First-principles data

At the SevenNet-l3i5 (machine-learned potential) level, neutral Te on the Sb site (Te_Sb) (site 3 of 4) in Sb4Se3Te3 (space group P1) (30-atom cell, from the pure elements) shows a defect formation energy of 0.63 eV.
At the DFT (PBE) level, a (100)-oriented surface of YTaGa6 (space group I4mm) (8.0 Å film) (remark: doubtful: the cells may differ in a second way, such as a distortion that only some of them made, so their differences needn't come from the stated change) shows a work function of 4.08 eV.
At the revPBE level, a (001)-oriented surface of VO2(R) (5.4 Å film) shows a work function of 4.66 eV. Experimentally, VO2 (P21/c) has a work function of 4.81 eV.
At the DFT (PBEsol) level, a neutral vacant I site (Va_I) in BaScO2I (space group Cmcm) (30-atom cell) shows a mean outward shift of the defect site's first shell of neighbours of -0.020 Å and a largest shift of a host atom of 0.156 Å.
At the PBEsol0 level, a (100)-oriented surface of anti-Ruddlesden-Popper Ca4P2O (11.3 Å film) shows a computed smallest direct gap of 1.331 eV.
At the DFT (PBEsol) level, a (110)-oriented surface of ScInN2 (space group P4/mmm) (9.1 Å film) shows an ionization energy of 3.89 eV.
According to PW91, Ti4AuZn (space group C2/m) has a volume of 16.8 Å³/atom.
According to DFT (LDA), InGaAl2N4 (space group Pm) has a computed widest gap near the Fermi level of 1.899 eV and a computed gap between filled and empty levels of 1.899 eV.
According to DFT (LDA), InSb has a volume of 33.7 Å³/atom. Experimentally, it has a volume of 33.85 Å³/atom (diffraction).
At the PBE+D3 level, a 2D sheet of monoclinic InSe (space group C2/m) (1 layer) shows an ionization energy of 5.44 eV.
According to PET-MAD-S 1.6 (machine-learned potential), a (11-20)-oriented surface of BaSrF4 (space group R-3m) (8.6 Å film) has a surface energy of 0.53 J/m2.
At the rev-vdW-DF2 level, a sheet of MoSSe (space group P3m1) (2 layers) shows an ionization energy of 6.00 eV.
At the EAM (force field) level, a (100)-oriented surface of Cu3Al4 (space group C2/m) (4.3 Å film) shows a surface energy of 1.18 J/m2.
According to r2SCAN+D3(BJ), a 2D sheet of MgSn3O4 (space group Pmm2) (2 layers) has a mean distance to the nearest neighbour of 2.087 Å, a height between the outermost atoms of 7.166 Å and a mean spacing of the layers of 4.878 Å.
According to MACE-MPA-0 (machine-learned potential), a Sb-for-Se substitution (Sb_Se) (site 1 of 2) in Mo2SSe2Te (space group P3m1) (1 in 8) (remark: doubtful: it includes the strain energy of another functional's geometry) has a substitution energy of 1.78 eV.
According to PBE+D3(BJ), WSSe (space group Cm) has a computed widest gap near the Fermi level of 0.817 eV and a computed gap between filled and empty levels of 0.817 eV. As measured, WSSe (P3m1) has an optical gap of 1.84 eV (film, 1 layer, photoluminescence band centre).
According to r2SCAN+D3(BJ)-ATM, the (11-20) surface of CsCd4P3 (space group R-3m) (4.3 Å film) has a surface energy of 0.50 J/m2.
At the DFT (LDA) level, a Pb-for-In substitution (Pb_In) (site 1 of 5) in In5P4As (space group R3m) (5% Pb) shows a lattice constant a of 4.169 Å, a lattice constant c of 51.09 Å, a mean distance from the doped site to its 4 nearest neighbours of 2.685 Å and a change in volume per atom of 1.179 %.
At the DFT (LDA) level, Ga4SbAs3 (space group P-43m) shows a bulk modulus of 69 GPa.
At the DFT (LDA) level, TeSe2 (space group P1) shows a density of 6.293 g/cm³, a mean distance to the nearest neighbour of 2.560 Å, a mean distance from Te to its 2 nearest neighbours of 2.667 Å and a mean distance from Se to its 2 nearest neighbours of 2.587 Å.
According to DFT (PBEsol), a (100)-oriented film of MgSiO3 (about 10 Å thick (on the ordered crystal's own axes), with Ti for the outermost Si) has an electron affinity of 3.85 eV.
At the DFT (LDA) level, a sheet of Bi3Sb5S6Se6 (remark: doubtful: it includes the strain energy of another functional's geometry) shows an energy of mixing from Bi4S3Se3 and Sb4S3Se3 as such sheets of -6.555 meV/atom.
At the DFT (PBEsol) level, a B-for-Si substitution (B_Si) (site 2 of 4) in CSi7 (space group P-4m2) (1 in 28) shows a density of states within about 0.4 eV of the Fermi level of 0.123 states/eV per atom.
At the DFT (PBE) level, the (110) surface of LiPdAgIn (space group F-43m) (4.5 Å film) shows a density of states within about 0.2 eV of the Fermi level of 0.313 states/eV per atom.
According to PBE+D3(BJ), a neutral vacant Ga site (Va_Ga) (next to 2 As and 2 P) in Ga3PAsSb (space group Imm2) (30-atom cell, from the pure elements) (remark: doubtful: it includes the strain energy of another functional's geometry) has a defect formation energy of 3.08 eV.
According to DFT (PBEsol), a (001) film of SrO (about 13 Å thick) has an electron affinity of 1.07 eV.
According to rev-vdW-DF2, a sheet of GeSb2Te4 (space group R3m) (2 layers) has a cleavage energy of 0.39 J/m2.
At the DFT (PBEsol) level, the (110) surface of NbAs (space group I41md) (8.5 Å film) shows a mean distance to the nearest neighbour of 2.552 Å, a distance between the film's outermost nuclei of 7.550 Å and a shortest distance between two atoms of 2.466 Å.
According to DFT (r2SCAN), a (11-20)-oriented surface of LiSn2As2 (space group R-3m) (4.0 Å film) has a density of states within about 0.2 eV of the Fermi level of 0.246 states/eV per atom.
At the vdW-DF-cx level, a (100)-oriented surface of YFe2B2 (space group I4/mmm) (7.2 Å film) shows a work function of 4.22 eV.
According to DFT (PBE), a (11-20)-oriented surface of KBiO3 (space group R-3c) (6.0 Å film) has a surface energy of 0.47 J/m2.
At the DFT (PBE) level, MnSnGe (space group P4/nmm) (remark: not the ground state) shows an energy of formation of 0.10 eV/atom.